r2SCAN+rVV10 predicts that the copper zinc chloride Cu2ZnCl4 [I-42m] has an atomic volume of 20.9 Å³ per atom.

Measurements on AlPO4 (P3221) find a volume of 12.88 Å³/atom (298 K, diffraction). HSE06 predicts that CrVO4-type aluminium orthophosphate has an atomic volume of 9.7 Å³ per atom.

As measured, SrCuN (Pnma) has a volume of 17.92 Å³/atom (diffraction). r2SCAN+rVV10 predicts that SrCuN [Cmcm] has an atomic volume of 19.0 Å³ per atom.

In experiments on WO3 (P21/c), the volume is 13.22 Å³/atom (diffraction). r²SCAN predicts that tungstia [Ima2] has an atomic volume of 13.6 Å³ per atom.

r2SCAN+D4 predicts that F7Hg2Sb [P2/m] has an atomic volume of 17.7 Å³ per atom.

In the lab, Rb3Au7 (Cmmm) shows a volume of 26.86 Å³/atom (diffraction). r2SCAN+rVV10 gives Rb3Au7 intermetallic [Cmmm] an atomic volume of 26.9 Å³ per atom.

r2SCAN+rVV10 gives Sn4Sb5Te3 [P3m1] (no spin) an atomic volume of 31.1 Å³ per atom.

r2SCAN+rVV10 predicts that zinc nitride fluoride [P2_12_12_1] has an atomic volume of 13.7 Å³ per atom.

r2SCAN+rVV10 predicts that tricalcium diphosphide [Pnma] has an atomic volume of 24.9 Å³ per atom.

r2SCAN+rVV10 predicts that NaLaSe2 [R-3m] has an atomic volume of 28.0 Å³ per atom.

r²SCAN gives lithium cyanate [R3m] an atomic volume of 10.8 Å³ per atom.

r2SCANh gives the barium titanium tin oxide Ba2TiSnO6 [Fm-3m] an atomic volume of 13.3 Å³ per atom.

r2SCAN+rVV10 predicts that CsGeIBr2 [Cmcm] has an atomic volume of 37.3 Å³ per atom.

HSE06 predicts that AcLaO2Te [Cmcm] has an atomic volume of 23.4 Å³ per atom.

GGA-PBEsol predicts that Sc3Be4B4 [I4/mmm] has an atomic volume of 10.2 Å³ per atom.

r2SCAN+rVV10 predicts that LaN2PaSe [Cm] has an atomic volume of 19.4 Å³ per atom.